Calculated properties

GGA-PBEsol run on Hf2Ta3 (C2/m), (001) surface, 8.7 Å film finished: calculated bandgap = 0.0 eV
HSE06 run on Sc3Hf2NbN6 (C2/m) finished: calculated bandgap = 0.0 eV
PBEsol+D3(BJ) run on digallium pentatelluride (C2/m, no. 12), two-dimensional crystal, 2 layers finished: calculated bandgap = 0.7 eV; vs experimental value: Ga2Te5 (I4/m): smallest direct gap 1.36 eV (film, optical absorption corrected for scattering)
HSE06 run on VAgAl2 (P4/mmm) finished: calculated bandgap = 0.0 eV
HSE06 run on Pd3AsSe(001) slab (C2/m, no. 12), 19.2 Å film finished: calculated bandgap = 0.0 eV
HSE12 run on Ba2PoMnO6 (Fm-3m, no. 225) (remark: not the ground state) finished: calculated bandgap = 1.3 eV
HSE06 run on Cs2RbNbOF5(100) slab (I4mm, no. 107), 9.9 Å film finished: calculated bandgap = 0.0 eV
HISS+SOC run on intermetallic In6Ga2Bi (C2/m, no. 12) finished: calculated bandgap = 0.0 eV
HSE06 run on Ge2Si7C (R3m), (11-20) surface, 5.6 Å film finished: calculated bandgap = 0.0 eV
HSE06 run on La6PAs5(010) slab (C2/m, no. 12), 12.9 Å film finished: calculated bandgap = 0.2 eV
HSEsol run on titanium tantalum germanide TiTa2Ge2 (P4/mbm, no. 127), (100) face, 13.4 Å film finished: calculated bandgap = 0.0 eV
HSE06 run on intermetallic SrLa3Ag2Zn2 (Cm, no. 8) finished: calculated bandgap = 0.0 eV
HSEsol run on rubidium lithium ruthenium fluoride RbLiRuF6 (P312, no. 149), (11-20) face, 10.6 Å film (remark: doubtful) finished: calculated bandgap = 1.8 eV
r2SCAN+rVV10 run on tin sulfide Sn5S6 (C2/m, no. 12), (010) face, 11.2 Å film finished: calculated bandgap = 0.7 eV
HSE06 run on Ba4Pd4LiAg3Zn4 (R3m, no. 160) finished: calculated bandgap = 0.0 eV
HSE06 run on intermetallic Ce2YCd9 (Immm, no. 71) finished: calculated bandgap = 0.0 eV
HSE12s run on strontium indium aluminum silicide Sr3InAlSi2 (Imm2, no. 44), (010) face, 11.9 Å film finished: calculated bandgap = 0.0 eV
optPBE-vdW run on intermetallic NbFeIrAl(110) slab (F-43m, no. 216), 6.4 Å film (remark: doubtful) finished: calculated bandgap = 0.0 eV
HSE06 run on Mg2Zn3S3Te2(11-20) slab (R3m, no. 160), 6.1 Å film finished: calculated bandgap = 3.1 eV
LDA run on MgGa5 (C2/m), (110) surface, 14.7 Å film finished: calculated bandgap = 0.0 eV
HSE06 run on barium palladium aluminum silicide BaPdAlSi2 (I-4m2, no. 119), (100) face, 6.4 Å film finished: calculated bandgap = 0.0 eV
HISS run on intermetallic La3Pt2CuIn3(10-10) slab (P-62m, no. 189), 20.0 Å film finished: calculated bandgap = 0.0 eV
HSE06 run on Cu2CdSnS4 (C2) finished: calculated bandgap = 1.3 eV; vs experimental value: Cu2CdSnS4 (stannite, I-42m): band gap 1.24 eV (300 K, direct, average or recommended value)
HISS+SOC run on Zr2Se3Te (Cc, no. 9), two-dimensional crystal, 2 layers finished: calculated bandgap = 0.7 eV